GeSi2O6 in C2 by DFT-PBEsol -> formation enthalpy -2.4 eV atom⁻¹
NbWMo2 in Pm, +2% biaxial strain in the (001) plane by DFT-PBEsol -> calculated E_gap 0.0 eV
SbBa3 in Fm-3m by BLYP -> formation enthalpy -0.4 eV atom⁻¹
ordered Ga0.5Al0.5P0.5Sb0.5 in Pmm2 by DFT-PBEsol -> formation enthalpy -0.2 eV atom⁻¹
Sn3Ge2Si in Cm, -3.6% uniaxial strain along [100] by vdW-DF-cx -> density of states within about 0.2 eV of the Fermi energy 0.085 states/eV per atom
hafnon (HfSiO4), +3.38% shear strain between [100] and [001] by HSE06@PBE -> calculated E_gap 7.2 eV; vs experimental value: unstrained HfSiO4 (amorphous): band gap = 6.0 eV
Ba2BiTaO6 in I4/m, +2.4% uniaxial strain along [001], other dimensions held by HSE06@PBE -> calculated E_gap 3.9 eV; vs experimental value: Ba2BiTaO6 (R-3): band gap = 3.2 eV (film, 40 nm, optical absorption)
Zr3S2Se4 in P-3m1 by PET-OMAD-S (machine-learned potential) (remark: doubtful: it includes the strain energy of another functional's geometry) -> formation enthalpy -1.4 eV atom⁻¹